DFT results

With r²SCAN+rVV10, we obtain for CuAu-ordered InAlAs$_2$ a volume per atom of 25.2 A^3/atom.
Calculations on hexagonal Zn$_2$BeO$_3$ (space group P6$_3$mc, hexagonal) with r2SCAN yield a volume per atom of 9.9 A^3/atom.
With r2SCAN, we obtain for orthorhombic YAg (space group Cmcm, orthorhombic) a volume per atom of 24.6 A^3/atom. In the lab, YAg (Pm-3m) shows a volume of 23.70 Å³/atom (diffraction).
With r2SCAN, we obtain for monoclinic RuTaO$_5$ (space group P2$_1$/c, monoclinic) a volume per atom of 11.3 A^3/atom.
With r2SCAN, we obtain for rhombohedral AuInO$_2$ (space group R$\bar{3}$m, rhombohedral) a volume per atom of 14.8 A^3/atom.
Calculations on monoclinic Pt$_2$TiSiS$_6$ (space group C2/m, monoclinic) with r²SCAN+rVV10 yield a volume per atom of 20.7 A^3/atom.
Calculations on Cs4RbAu5 (space group Cmcm) with r2SCAN yield a volume per atom of 39.3 A^3/atom.
Calculations on cubic MgHfZn$_2$ (space group Fm$\bar{3}$m, cubic) with r2SCAN yield a volume per atom of 17.1 A^3/atom.
Calculations on Cu3Au6Ge3SiP5 (space group Pc) (no spin) with r²SCAN+rVV10 yield a volume per atom of 18.4 A^3/atom.
Calculations on Fe2MoO6 (space group R3m) with HSE06 yield a volume per atom of 13.7 A^3/atom.
Calculations on trigonal V$_3$CrGa$_2$N$_2$ (space group P3m1, trigonal) with r2SCAN yield a volume per atom of 11.7 A^3/atom.
With r²SCAN+U, we obtain for trigonal MnFe$_6$In$_3$GaTiO$_{18}$ (space group P3, trigonal) a volume per atom of 10.8 A^3/atom.
Calculations on orthorhombic Ir$_2$VO$_7$ (space group Pna2$_1$, orthorhombic) with r²SCAN+rVV10 yield a volume per atom of 10.4 A^3/atom.
Calculations on tetragonal YCuAlP (space group P$\bar{4}$m2, tetragonal) with r²SCAN+rVV10 yield a volume per atom of 18.3 A^3/atom.
Calculations on tetragonal Ta$_2$MoC$_2$ (space group P4/m, tetragonal) with r2SCAN yield a volume per atom of 12.4 A^3/atom.
Calculations on Rb2PdCr2Te4 (space group P42/nnm) with r²SCAN+rVV10 yield a volume per atom of 30.6 A^3/atom.
Calculations on orthorhombic Cd$_2$BeTe$_3$ (space group Cmc2$_1$, orthorhombic) with HSE06 yield a volume per atom of 30.3 A^3/atom.
With r²SCAN+U, we obtain for rhombohedral Ni$_2$FeRuO$_6$ (space group R3, rhombohedral) a volume per atom of 10.1 A^3/atom.
With r2SCAN, we obtain for tetragonal Sc$_3$FeCo$_2$ (space group P4/mmm, tetragonal) a volume per atom of 16.1 A^3/atom.
With r²SCAN+rVV10, we obtain for tetragonal Ag$_2$ScSbO$_5$ (space group I4/mmm, tetragonal) a volume per atom of 15.5 A^3/atom.
Calculations on triclinic W$_2$SiO$_6$ (space group P$\bar{1}$, triclinic) with r2SCAN yield a volume per atom of 11.2 A^3/atom.
Calculations on Mn2Ir (space group P4/mmm) with r2SCAN yield a volume per atom of 14.0 A^3/atom.
With r²SCAN+rVV10, we obtain for Y2SbO5 (space group C2) a volume per atom of 13.6 A^3/atom.
Calculations on double perovskite Gd$_2$NiMnO$_6$ with r²SCAN+U yield a volume per atom of 11.1 A^3/atom.
Calculations on tetragonal CoGaGe$_2$ (space group P4/nmm, tetragonal) with r2SCAN yield a volume per atom of 15.8 A^3/atom.
With PBEsol, we obtain for tetragonal Ta$_2$OsSi (space group P4$_2$/n, tetragonal) a volume per atom of 15.5 A^3/atom.
With HSE06, we obtain for monoclinic MoSiO$_4$ (space group C2/m, monoclinic) a volume per atom of 9.2 A^3/atom.
With r2SCAN, we obtain for orthorhombic GaSiBO$_5$ (space group Cmcm, orthorhombic) a volume per atom of 9.2 A^3/atom.
Calculations on Co2IrO4 (space group Pnnm) with r²SCAN+U yield a volume per atom of 11.2 A^3/atom.
With r²SCAN+U, we obtain for rhombohedral CrVO$_3$ (space group R32, rhombohedral) a volume per atom of 9.9 A^3/atom.
Calculations on tetragonal silver selenide (space group P4/nmm, tetragonal) with r²SCAN+rVV10 yield a volume per atom of 19.5 A^3/atom. Experiment gives Ag2Se (P212121) a volume of 19.86 Å³/atom (290 K, diffraction).
With r²SCAN+rVV10, we obtain for monoclinic Cu$_3$Te$_2$ (space group P2$_1$/m, monoclinic) (spin-paired calculation) a volume per atom of 20.6 A^3/atom.